formula	space group	case	expt.	functional	V/N [Å3/atom]
chromium thiophosphate	C2/m	spin polarisation off	CrPS4 (C2): volume = 20.16 Å³/atom (diffraction)	optB88-vdW	18.1